Simulation summary

* Li2NbOsO6 (R3): LAK magnetic moment 0.0 μB per atom
* CdSc2O4 (Fd-3m): SevenNet-0 (machine-learned potential) (remark: without LO-TO splitting) highest zone-center phonon 618 cm⁻¹
* Sr2ZrSnO6 (I4/m): SevenNet-l3i5 (machine-learned potential) energy relative to the P4/mbm structure -8.84 meV/atom
* Zr3WRu2Si3 (Amm2): DFT (PBEsol) density of states within about 0.2 eV of the Fermi level 0.380 states/eV per atom
* Fe2GeSi (P21), at 4.5 GPa: DFT (PBE) volume 12 Å³ per atom
* rock-salt AlAs (Fm-3m): r2SCAN meta-GGA volume 18 Å³ per atom; vs observed: AlAs (F-43m): volume = 22.67 Å³/atom (diffraction)
* W2CuAl5 (P4/mmm), [100] axis strained uniaxially by +0.8%: SevenNet-l3i5 (machine-learned potential) volume 15 Å³ per atom
* Fe2PdNiB2 (Cm), +6.75% [100]/[010] shear strain: DFT (PBEsol) theoretical band gap 0.0 eV
* Mn3Pt (P63/mmc), [1-100] axis strained uniaxially by +4.5%: DFT (PBE) (remark: doubtful: it includes the strain energy of another functional's geometry) energy relative to the unstrained cell 2.699 meV/atom
* MoSeTe, nanosheet: HSE06 hybrid DFT (remark: doubtful) electron affinity 4.1 eV
* Ag2I3 (R-3c): PET-MAD-S 1.6 (machine-learned potential) bulk modulus 31 GPa
* Sr2H3NO6 (P-62m): MACE-MPA-0 (machine-learned potential) formation energy -1.7 eV per atom
* Zr2SnGeO8 (I-42m): HSE06 hybrid DFT theoretical band gap 3.9 eV
* NbWSe3Te (P3m1): r2SCAN+rVV10 volume 23 Å³ per atom
* SrSnS2 (Pmm2): PW91 volume 27 Å³ per atom
* PbZnSe2 (R-3m): DFT (PBEsol) (remark: doubtful) density of states within about 0.2 eV of the Fermi level 0.053 states/eV per atom